{"compound": "Co4Cu3Pd", "space_group": "P-6m2", "method": "DFT-LDA", "total magnetic moment per atom [μB/atom]": 0.85}
{"compound": "trigonal Hf3TaSn2", "space_group": "P-3m1", "system": "on the lattice of Ti3TaSn2", "method": "r²SCAN", "theoretical band gap [eV]": 0.00}
{"compound": "cubic WIr7", "space_group": "Fm-3m", "method": "PET-OMat-S (machine-learned potential)", "polycrystalline longitudinal sound velocity [km s⁻¹]": 5.330, "transverse sound velocity vt of the polycrystalline aggregate [km s⁻¹]": 3.063, "Debye temperature from elastic constants [K]": 413.9}
{"compound": "tetragonal Zr2AgNi3In2", "space_group": "P-4m2", "system": "+3% uniaxial strain along [001]", "method": "GGA-PBEsol", "average DOS within approximately ±0.2 eV of the Fermi level [states/eV per atom]": 0.673, "E(ε) − E(0) [meV per atom]": 2.628, "uniaxial normal stress (compression negative) [GPa]": 1.940}
{"compound": "tetragonal scheelite BiVO4", "system": "-3% uniaxial strain along [001]", "method": "r2SCANh", "theoretical Eg^dir [eV]": 3.275}
{"compound": "Sn3Ti3CoSeS", "space_group": "P-6", "method": "PBEsol+DMFT", "largest lasting magnetic moment of any d shell in the paramagnetic regime [μB]": 0.238, "max. d-shell μ_inst [μB]": 1.661, "quasiparticle mass renormalization": 1.249}
{"compound": "hexagonal CsBrCl2", "space_group": "P6_3/mmc", "method": "r²SCAN", "remark": "doubtful", "directionally averaged hole effective mass (harmonic mean) [m_0]": 2.328}
{"compound": "rhombohedral MoS2", "system": "+4.5% shear strain between [1-100] and [0001]", "observed": "unstrained MoS2 (2H, P63/mmc): hole mass = 0.8 m_e (in the basal plane, 20 K, ARPES)", "method": "DFT-LDA", "directionally averaged hole effective mass (harmonic mean) [m_0]": 0.655, "E(ε) − E(0) [meV per atom]": 3.260, "shearing stress [GPa]": 1.443}
{"compound": "tetragonal Fe6ZnGe", "space_group": "P4/mmm", "method": "r²SCAN", "average DOS within approximately ±0.2 eV of the Fermi level [states/eV per atom]": 0.417, "spin polarisation near the Fermi level [%]": -43.45, "highest spin moment of any atom [μB]": 2.654}
{"compound": "triclinic ZnCdMnNbO6", "space_group": "P1", "system": "spins ferromagnetic", "method": "TASK", "highest spin moment of any atom [μB]": 3.843}
{"compound": "TaMo", "space_group": "C2/m", "method": "r2SCAN+SOC", "theoretical band gap [eV]": 0.00}
{"compound": "cubic Mg2Ta2O7", "space_group": "Fd-3m", "method": "vdW-DF2", "CBM effective mass [m_0]": 0.48}